HSE06 predicts that a 2D sheet of ordered WSe₁.₅Te₀.₅ has a theoretical minimum direct band gap of 1.854 eV.

SCAN predicts that monoclinic yttrium lutetium tantalum oxide (YLuTa₂O₈) (P2, No. 3) (+2.4% biaxial strain in the (010) plane) has a theoretical minimum direct band gap of 4.750 eV.

Experiment gives InN (P63mc) a band gap of 0.7 eV (300 K, direct). HSEsol predicts that wurtzite InN (P63mc) has a theoretical minimum direct band gap of 0.507 eV.

Experiment gives CdZnSe2 (alloy, F-43m) a band gap of 2.1 eV (experimental value quoted from Adachi's 2009 compilation). LDA gives CdZnSe2 (Cm) a theoretical minimum direct band gap of 0.562 eV.